DFT results

CHGNet 0.3.0 (machine-learned potential) gives monoclinic caustic soda (remark: doubtful) a volume of 11.3 Å³ per atom. In the lab, NaOH (P21/m) shows a volume of 10.98 Å³/atom (diffraction). DFT-PBE gives Ga2B3P5 in Imm2, #44 (uniaxially strained by -2.4% along [001]) a calculated band gap of 0.47 eV. PET-MAD-S 1.6+D3(BJ) (machine-learned potential) predicts that BiSb3SeTe5 in Cm, #8 (biaxially strained by -3% in the (001) plane) has an energy relative to the unstrained cell of 12.66 meV/atom and a mean in-plane stress, positive in tension of -2.159 GPa. rigid-ion Morse (force field) gives Ca2TiSnO6 in P4/mmm (at 12 GPa) a volume of 11.5 Å³ per atom. GW (G0W0@PBE) predicts that AgSbF4 in Cmmm, #65 has a calculated band gap of 3.51 eV. MACE-MPA-0 (machine-learned potential) predicts that face-centered cubic lanthanum metal has a shear modulus (Hill average) of 16.61 GPa, a Young's modulus (Hill average) of 40.20 GPa, an elastic constant C11 of 36.64 GPa, an elastic constant C12 of 16.38 GPa and an elastic constant C44 of 23.14 GPa. In experiments on it, the C11 is 34.5 GPa (fcc, single crystal, 298 K, metastable fcc phase), the C12 is 20.4 GPa (fcc, single crystal, 298 K, metastable fcc phase) and the C44 is 18 GPa (fcc, single crystal, 298 K, metastable fcc phase). In experiments on La (A3 (hexagonal), P63/mmc), the shear modulus is 14.91 GPa. In experiments on La (dhcp, P63/mmc), the Young's modulus is 38 GPa. PBE+D3(BJ) predicts that InAl3N4 (indium aluminum nitride) in Cm, #8 (uniaxially strained by +1% along [001]) has a volume of 11.8 Å³ per atom. PET-OMat-S (machine-learned potential) predicts that In3Ga3Al2As8 (indium gallium aluminum arsenide) in P3m1, #156 (biaxially strained by +2.4% in the (0001) plane) has an energy relative to the unstrained cell of 10.99 meV/atom and a mean in-plane stress, positive in tension of 2.723 GPa.